First-principles data

- ZnGeN2 (space group P21/c), -1% uniaxial strain along [100]: DFT-PBE lattice constant a 5.499 Å, lattice constant b 6.473 Å, lattice constant c 5.538 Å, density 5.596 g/cm³, mean distance to the nearest neighbour 1.909 Å, shortest distance from Zn to its first shell of neighbours 2.002 Å
- NTa (space group P6_3/mmc, No. 194): PW91 density of states within about 0.2 eV of the Fermi level 0.170 states/eV per atom, mean Fermi velocity 4.069 10⁵ m/s
- Ta2Ru2IrCo3 (space group C2/m), -1.5% biaxial strain in the (001) plane: PET-MAD-S 1.6 (machine-learned potential) volume 13.1 Å³ per atom
- AlNi4Ti (space group F-43m, No. 216): DFT-PBEsol volume 11.9 Å³ per atom
- Si2TaZr (space group R-3m, No. 166), biaxial ε_∥ = -2%, (0001) plane: DFT-PBEsol strain normal to the (0001) plane 2.840 %
- LaLuO3 (space group P3m1, No. 156), biaxial ε_∥ = +1%, (0001) plane: DFT (r2SCAN) energy relative to the unstrained cell 2.268 meV/atom, mean in-plane stress, positive in tension 2.740 GPa
- MgZnW2O8 (space group P2), +1% uniaxial strain along [001], other dimensions held: DFT-PBEsol mean distance to the nearest neighbour 1.885 Å, shortest distance from Mg to its first shell of neighbours 2.075 Å, longest distance from Mg to its first shell of neighbours 2.140 Å
- HfZrO4 (space group Pc), +3% biaxial strain in the (001) plane: HSE06@PBE calculated smallest direct gap 5.599 eV
- C2MoW (space group Pmm2, No. 25), under uniaxial strain of -1.6% in the [010] direction: PW91 density of states within about 0.2 eV of the Fermi level 0.184 states/eV per atom, mean Fermi velocity 5.142 10⁵ m/s
- CTaV (space group P3m1, No. 156): DFT-PBEsol density of states within about 0.2 eV of the Fermi level 0.394 states/eV per atom, mean Fermi velocity 2.583 10⁵ m/s
- O2SnSr (space group P4mm, No. 99): TASK mean electron effective mass 0.60 electron masses
- Ag5Hf (space group F-43m, No. 216), under 10 GPa: PET-OMat-S (machine-learned potential) volume 17.2 Å³ per atom
- GeSi3 (space group Cmcm), +3% uniaxial strain along [001]: GFN1-xTB (tight binding) volume 22.9 Å³ per atom
- Lu4MgPd2Zn (space group R-3m, No. 166), biaxial ε_∥ = -1.2%, (0001) plane: DFT-PBE strain normal to the (0001) plane 1.120 %
- Se (space group P3121): PBE+D3(BJ) calculated smallest direct gap 0.510 eV [measured: smallest direct gap = 1.95 eV (at an unstated temperature)]
- O6Pb2TiZr (space group P4/mmm, No. 123), keeping the Pb2HfZrO6 lattice: hybrid DFT (HSE06) calculated smallest direct gap 3.358 eV
- O6Si2Zr (space group C222, No. 21): DFT-PBEsol formation energy -2.91 eV per atom
- HfN4NbTa2 (space group Cmmm, No. 65), under 1.5 GPa: DFT-PBE lattice constant a 6.274 Å, lattice constant b 8.873 Å, lattice constant c 3.145 Å, density 13.08 g/cm³, mean distance to the nearest neighbour 2.211 Å, shortest distance from Nb to its first shell of neighbours 2.231 Å
- HfO4Ti (space group Pmma, No. 51), Pmma chemical order, 100% hetero-pairs: PET-OMAD-S (machine-learned potential) volume 18.4 Å³ per atom
- PbBe2Ge2 (space group P4/nmm), +4.5% uniaxial strain along [100], other dimensions held: DFT (LDA) energy relative to the unstrained cell 10.12 meV/atom, uniaxial stress, positive in tension 4.140 GPa
- anatase HfO2: SCAN volume 13.7 Å³ per atom [measured: HfO2 (P21/c): volume = 11.53 Å³/atom (diffraction)]
- Al4In2N5P (space group P3m1, No. 156), biaxial ε_∥ = -1%, (0001) plane: PET-MAD-S 1.6 (machine-learned potential) volume 13.2 Å³ per atom
- Mo2Se3Te (space group P3m1, No. 156): DFT-PBE calculated smallest direct gap 1.079 eV [measured: Mo2Se3Te (alloy, P63/mmc): optical gap = 1.42 eV (1 layer, photoluminescence peak)]
- spinel Cr2O4Zn, ferromagnetically ordered: revPBE largest spin moment on one atom 3.041 μB
- CdO3Sn (space group R32, No. 155), under uniaxial strain of +0.75% in the [1-100] direction: HSE06@PBE calculated band gap 2.03 eV [measured: unstrained CdO3Sn (Pnma): band gap = 3.0 eV (powder)]
- Ge3Ni4Pt4Ti5 (space group Pm, No. 6): RPBE (remark: doubtful: it includes the strain energy of another functional's geometry) formation energy -0.55 eV per atom
- MgTe2Zn (space group R3m, No. 160): DFT-PBE formation energy -0.65 eV per atom
- AuBiCu (space group P4/nmm, No. 129): DFT-PBE (remark: doubtful: it includes the strain energy of another functional's geometry) formation energy 0.08 eV per atom
- O5Ta2 (space group Pmm2, No. 25), under uniaxial strain of -1.5% in the [010] direction: DFT-PBEsol hole mass (harmonic mean over directions) 1.852 m_e, energy relative to the unstrained cell 2.369 meV/atom, uniaxial stress, positive in tension -3.840 GPa
- RbLiSO4 (space group P63): MACE-MPA-0 (machine-learned potential) (remark: without LO-TO splitting) highest zone-center phonon frequency 1115 cm⁻¹
- Bi2MnSe2Te2, 2D sheet: DFT (LDA) calculated band gap 0.37 eV
- Ni3Ru3ScZr (space group P-4m2, No. 115), under uniaxial strain of +1.6% in the [110] direction: LDA (VWN) density of states within about 0.2 eV of the Fermi level 1.001 states/eV per atom